DFT results

SiO2 in P21
functional: Vashishta (force field)
volume: 14 Å³ per atom
expt.: SiO2 (P3221): volume = 12.57 Å³/atom (diffraction)

VGaO4 in Cmcm
functional: HSE06+BSE
binding energy of the lowest direct exciton: 1.424 eV
energy of the lowest bright exciton: 3.574 eV
refractive index at 589 nm with excitons: 2.087

Hf2CaBa3O8 in P-3m1, on the lattice of Ba3CaGe2O8
functional: HSE
remark: doubtful: two programs disagree under PBEsol
theoretical band gap: 5.3 eV

In3PtPd2Ti3 in P-62m
functional: HSE
volume: 18 Å³ per atom